Computed values

crystal; space group; system; functional; atomic volume [A^3/atom]; expt.
SnMoN2; R-3m; at 7.5 gigapascals; MACE-MPA-0 (machine-learned potential); 11.6; -
ScAlO3; R3c; at 5 GPa; LDA; 9.2; ScAlO3 (Pnma) at ambient pressure: volume 9.30 Å³/atom (293 K, diffraction)